| Compound | Symmetry | System | Method | Remark | Result | observed |
|---|---|---|---|---|---|---|
| HfRh | Pm-3m | - | DFT-PBEsol | - | volume 17.0 Å³/atom | volume 16.80 Å³/atom (diffraction) |
| orthorhombic Li2MnBr2Cl2 | Cmmm | SL with (m, n) = (1, 1) | DFT-PBEsol | doubtful | mean electron mass 2.03 m_e | - |
| tetragonal CoNiAu2Cu2In2 | P-4m2 | SL with (m, n) = (1, 1) | DFT-r2SCAN | not the ground state | energy of formation -0.02 eV/atom | - |
| IrGe | P63/mmc | - | PET-MAD-S 1.6 (machine-learned potential) | - | volume 16.2 Å³/atom | IrGe (Pnma): volume 15.37 Å³/atom (diffraction) |
| NiPtSi | P4/nmm | - | N12-SX | - | theoretical band gap 0.00 eV | NiPtSi (P-62m): band gap 0 eV (metallic, no gap) |
| Co3Pt | P4/mmm | - | DFT-HSE06 | - | theoretical band gap 0.00 eV | - |
| Ca6Mg2CN | P4/mmm | 1 + 1 superlattice | DFT-r2SCAN | - | density of states within about 0.4 eV of the Fermi level 0.800 states/eV per atom | - |
| NbMoCN | P-6m2 | 4 + 4 superlattice | TM | - | energy of formation -0.50 eV/atom | - |
| NbCuNi | Imma | 1 + 1 superlattice | DFT-r2SCAN | - | energy of formation -0.01 eV/atom | - |
| orthorhombic ZrRu2SiGe | Pmmn | SL with (m, n) = (2, 2) | PET-OMAD-S (machine-learned potential) | - | shear modulus (Hill average) 60.57 GPa; Young's modulus (Hill average) 162.9 GPa; Poisson's ratio (Hill average) 0.344; longitudinal speed of sound in a polycrystal 5.552 km/s; transverse speed of sound in a polycrystal 2.704 km/s; elastic Debye temperature 360.4 K | - |
| trigonal NaCuMnTeSe | P3m1 | SL with (m, n) = (3, 3) | DFT-r2SCAN | - | energy of formation -0.72 eV/atom | - |
| trigonal NaCuMnSe2 | P3m1 | - | DFT (LDA) | doubtful: it includes the strain energy of another functional's geometry | energy of formation -0.35 eV/atom | - |